Ti2Fe (Cmcm)
functional: PBEsol
lattice parameter a: 2.968 Å
cell length b: 12.83 Å
c lattice constant: 4.311 Å
volumetric mass density: 6.131 g cm⁻³
mean nearest-neighbour (NN) spacing: 2.475 Å

ZnCdSn2P3As (P1)
functional: HSE06
lattice parameter a: 5.836 Å
cell length b: 5.857 Å
c lattice constant: 7.109 Å
volumetric mass density: 4.884 g cm⁻³
mean nearest-neighbour (NN) spacing: 2.470 Å
shortest center-to-vertex distance in the Cd coordination polyhedron: 2.559 Å

D022 TaNi3 (I4/mmm), -1.2% biaxial strain parallel to (001)
functional: r2SCAN
lattice parameter a: 3.556 Å
c lattice constant: 7.502 Å
volumetric mass density: 12.50 g cm⁻³
mean nearest-neighbour (NN) spacing: 2.514 Å
shortest center-to-vertex distance in the Ta coordination polyhedron: 2.514 Å
largest Ta–ligand distance in the first coordination shell: 2.584 Å
experimental value: unstrained TaNi3 (D022, I4/mmm): a = 3.627, c = 7.455 Å

Ag6Al (C2/m)
functional: r2SCAN
lattice parameter a: 8.994 Å
cell length b: 4.157 Å
c lattice constant: 6.414 Å
volumetric mass density: 9.441 g cm⁻³
mean nearest-neighbour (NN) spacing: 2.819 Å
interaxial angle β in the conventional cell: 98.51 °

RbK2ReO4 (I-4), +1.6% biaxial strain parallel to (001)
functional: HSE06
lattice parameter a: 6.376 Å
c lattice constant: 7.879 Å
volumetric mass density: 4.290 g cm⁻³
mean nearest-neighbour (NN) spacing: 2.175 Å
shortest center-to-vertex distance in the Re coordination polyhedron: 1.811 Å
largest Re–ligand distance in the first coordination shell: 1.811 Å

Cd3Zn2Se4Te (Cm)
functional: HSE06
lattice parameter a: 22.14 Å
cell length b: 4.275 Å
c lattice constant: 6.078 Å
volumetric mass density: 5.470 g cm⁻³
mean nearest-neighbour (NN) spacing: 2.554 Å
interaxial angle β in the conventional cell: 105.8 °

Y2ZnSb (Amm2)
functional: r2SCAN
lattice parameter a: 4.168 Å
cell length b: 4.354 Å
c lattice constant: 11.19 Å
volumetric mass density: 5.966 g cm⁻³
mean nearest-neighbour (NN) spacing: 2.909 Å

Mg2Cd2S3Se (P3m1)
functional: HSE06
lattice parameter a: 4.140 Å
c lattice constant: 13.44 Å
volumetric mass density: 3.735 g cm⁻³
mean nearest-neighbour (NN) spacing: 2.507 Å

CuGa5O8 (F-43m)
functional: r2SCAN
lattice parameter a: 8.328 Å
volumetric mass density: 6.211 g cm⁻³
mean nearest-neighbour (NN) spacing: 1.943 Å
mean interatomic distance between gallium and its 4 nearest neighbouring atoms: 1.963 Å

Sr4Sb2O (I4mm)
functional: r2SCAN
lattice parameter a: 4.974 Å
c lattice constant: 17.37 Å
volumetric mass density: 4.712 g cm⁻³
mean nearest-neighbour (NN) spacing: 2.866 Å
shortest center-to-vertex distance in the Sr coordination polyhedron: 2.491 Å
largest Sr–ligand distance in the first coordination shell: 3.905 Å

RbY2InS4 (P-6m2), -1% biaxial strain parallel to (11-20)
functional: r2SCAN
lattice parameter a: 3.998 Å
c lattice constant: 15.02 Å
volumetric mass density: 4.012 g cm⁻³
mean nearest-neighbour (NN) spacing: 2.866 Å
shortest center-to-vertex distance in the Y coordination polyhedron: 2.743 Å
largest Y–ligand distance in the first coordination shell: 2.759 Å

MnP-type NiGe
functional: r2SCAN
lattice parameter a: 5.289 Å
cell length b: 3.463 Å
c lattice constant: 5.806 Å
volumetric mass density: 8.203 g cm⁻³
mean nearest-neighbour (NN) spacing: 2.324 Å
shortest center-to-vertex distance in the Ni coordination polyhedron: 2.324 Å
experimental value: a = 5.381, b = 3.428, c = 5.811 Å (diffraction, on the paper's own axes)

SbNbO4 (Cmc21), -1.6% biaxial strain in the (001) plane
functional: HSE06
lattice parameter a: 3.851 Å
cell length b: 14.47 Å
c lattice constant: 5.927 Å
volumetric mass density: 5.605 g cm⁻³
mean nearest-neighbour (NN) spacing: 1.929 Å
shortest center-to-vertex distance in the Sb coordination polyhedron: 1.989 Å
experimental value: unstrained SbNbO4 (stibiocolumbite, Pna21): density = 5.728 g/cm³ (calculated from X-ray cell)

Al5P3As2 (Cm)
functional: r2SCAN
lattice parameter a: 13.03 Å
cell length b: 3.930 Å
c lattice constant: 9.626 Å
volumetric mass density: 2.924 g cm⁻³
mean nearest-neighbour (NN) spacing: 2.389 Å
interaxial angle β in the conventional cell: 119.5 °

SrCdCu4O6 (Pmm2)
functional: r2SCAN
lattice parameter a: 3.964 Å
cell length b: 10.74 Å
c lattice constant: 3.531 Å
volumetric mass density: 6.076 g cm⁻³
mean nearest-neighbour (NN) spacing: 1.967 Å
shortest center-to-vertex distance in the Cd coordination polyhedron: 2.199 Å

YAgSeTe (R-3m)
functional: r2SCAN
lattice parameter a: 4.604 Å
c lattice constant: 35.72 Å
volumetric mass density: 6.128 g cm⁻³
mean nearest-neighbour (NN) spacing: 2.816 Å

matlockite-type BaFI (P4/nmm)
functional: r2SCAN
lattice parameter a: 4.671 Å
c lattice constant: 8.039 Å
volumetric mass density: 5.363 g cm⁻³
mean nearest-neighbour (NN) spacing: 2.997 Å
experimental value: a = 4.654, c = 7.962 Å (PbFCl type, single crystal, X-ray diffraction); BaFI (P4/nmm): density = 5.45 g/cm³ (Eu-doped)

MgBi2O6 (P42/mnm), +1% biaxial strain in the (001) plane
functional: r2SCAN
lattice parameter a: 4.891 Å
c lattice constant: 9.696 Å
volumetric mass density: 7.706 g cm⁻³
mean nearest-neighbour (NN) spacing: 2.094 Å
shortest center-to-vertex distance in the O coordination polyhedron: 2.087 Å
largest O–ligand distance in the first coordination shell: 2.124 Å
experimental value: unstrained MgBi2O6 (trirutile, P42/mnm): a = 4.826, c = 9.719 Å (X-ray diffraction)

Pb3CdSe4 (C2/m)
functional: r2SCAN
lattice parameter a: 14.18 Å
cell length b: 4.279 Å
c lattice constant: 7.447 Å
volumetric mass density: 7.840 g cm⁻³
mean nearest-neighbour (NN) spacing: 2.942 Å
interaxial angle β in the conventional cell: 100.1 °

InGaAl2Sb4 (P-4m2), at 1 GPa
functional: r2SCAN
lattice parameter a: 4.402 Å
c lattice constant: 12.45 Å
volumetric mass density: 4.996 g cm⁻³
mean nearest-neighbour (NN) spacing: 2.678 Å
shortest center-to-vertex distance in the Ga coordination polyhedron: 2.664 Å
largest Ga–ligand distance in the first coordination shell: 2.664 Å

SrPb2O2I2 (C2/m), +3% biaxial strain parallel to (001)
functional: r2SCAN+rVV10
lattice parameter a: 13.81 Å
cell length b: 4.225 Å
c lattice constant: 8.709 Å
volumetric mass density: 6.426 g cm⁻³
mean nearest-neighbour (NN) spacing: 2.558 Å
shortest center-to-vertex distance in the I coordination polyhedron: 3.250 Å

HfZrAsP (P63mc)
functional: r2SCAN
lattice parameter a: 3.736 Å
c lattice constant: 12.64 Å
volumetric mass density: 8.169 g cm⁻³
mean nearest-neighbour (NN) spacing: 2.620 Å

NOClF4 (I4cm)
functional: r2SCAN+D3(BJ)
lattice parameter a: 6.032 Å
volumetric mass density: 2.405 g cm⁻³
mean nearest-neighbour (NN) spacing: 1.594 Å
shortest center-to-vertex distance in the Cl coordination polyhedron: 1.734 Å
largest Cl–ligand distance in the first coordination shell: 1.900 Å

V5Si (Cmmm)
functional: r2SCAN
lattice parameter a: 4.074 Å
cell length b: 12.28 Å
c lattice constant: 3.123 Å
volumetric mass density: 6.012 g cm⁻³
mean nearest-neighbour (NN) spacing: 2.536 Å
shortest center-to-vertex distance in the V coordination polyhedron: 2.504 Å